Simulation summary

We ran SCAN+rVV10 on WP2 in C2/m and found that its computed band gap is 0.00 eV. In the lab, WP2 (Cmc21) shows a band gap of 0 eV (a metal, no gap).
We ran r2SCAN on the (10-10) surface of Ca3ZnAl3Ge2 in P-62m (18.1 Å film) and found that its computed band gap is 0.00 eV.
When AlBAs2 in R3m is calculated with HSE06, the computed band gap is 1.33 eV.
When the (11-20) surface of Ta2NbWC3 in R3m, rhombohedral (7.7 Å film) is calculated with HISS, the computed band gap is 0.00 eV.
When the (100) surface of Sc2HfGe2 in P4/mbm, tetragonal (7.1 Å film) is calculated with r2SCAN, the computed band gap is 0.00 eV.
We ran HSE06 on a two-dimensional crystal of BiSbSeTe2 in R3m, rhombohedral (1 layer) and found that its computed band gap is 1.20 eV.
We ran HSE12 on the (100) surface of YRh2Zn2 in P4/mbm, tetragonal (7.2 Å film) and found that its computed band gap is 0.00 eV.
We ran HSE03 on InAl3O6 in Cm, monoclinic and found that its computed band gap is 4.75 eV.
We ran PBEsol on CoSn in P63/mmc, hexagonal and found that its computed band gap is 0.00 eV. As measured, CoSn (P6/mmm) has a band gap of 0 eV (metallic, no gap).
We ran HISS on a slab cut parallel to the (11-20) plane of RuAgCu2 (about 8 Å thick, with Pt for the outermost Ag) and found that its computed band gap is 0.00 eV.
When the (101) surface of Hf3Ge2 in P4/mbm, tetragonal (9.7 Å film) is calculated with MS1, the computed band gap is 0.00 eV. In the lab, bulk Hf3Ge2 (P4/mbm) shows a band gap of 0 eV (metallic, no gap).
We ran PBEsol on Pd2AuSi4 in R-3m, rhombohedral and found that its computed band gap is 0.00 eV.
We ran r2SCAN+rVV10 on the (001) surface of YbNi4P2 in P42/mnm, tetragonal (8.8 Å film) and found that its computed band gap is 0.00 eV. In experiments on bulk YbNi4P2 (P42/mnm), the band gap is 0 eV (metallic, no gap).
We ran HSE06 on the (010) surface of Ta2Ni5 in Ibam (10.9 Å film) and found that its computed band gap is 0.00 eV.
When the (11-20) surface of Mg2CuAl in P63/mmc, hexagonal (10.9 Å film) is calculated with vdW-DF, the computed band gap is 0.00 eV.
When a slab cut parallel to the (100) plane of CoPt2Ni (about 9 Å thick ({110} on the underlying tetragonal axes)) is calculated with HISS, the computed band gap is 0.00 eV.
When Y3Pt2Si3 in Cmcm, orthorhombic is calculated with HSE06, the computed band gap is 0.00 eV.
When Ba8Zn4N4SbAs2P in Cm is calculated with HSE06, the computed band gap is 1.29 eV.
We ran HSE06 on Pt2IBr2Cl3 in Cc, monoclinic and found that its computed band gap is 1.72 eV.
When the (110) surface of Ta3WMo in C2/m, monoclinic (8.6 Å film) is calculated with HSE06, the computed band gap is 0.00 eV.
When the (110) surface of Sr3In4Ge2 in C2/m, monoclinic (4.3 Å film) is calculated with r2SCAN, the computed band gap is 0.00 eV.
We ran BEEF-vdW on the (001) surface of ferberite (FeWO4) in P2/c (9.8 Å film) (remark: doubtful: the gap is so narrow that the bands may be crossed or inverted) and found that its computed band gap is 0.08 eV.
When Mg4HfAg5 in P4/mmm, tetragonal is calculated with HISS, the computed band gap is 0.00 eV.
We ran HSE06 on the (001) surface of Pb4S3Se in P21/m, monoclinic (11.9 Å film) and found that its computed band gap is 1.80 eV.